{"compound": "InGaN2", "space_group": "P3m1", "system": "(11-20) surface, 8.4 Å film", "method": "DFT (PBEsol)", "computed smallest valence-to-conduction band gap at the same k-point [eV]": 0.749, "observed": "In0.5Ga0.5N (alloy, wurtzite, P63mc): band gap = 1.75 eV (film, 295 K, optical absorption)"}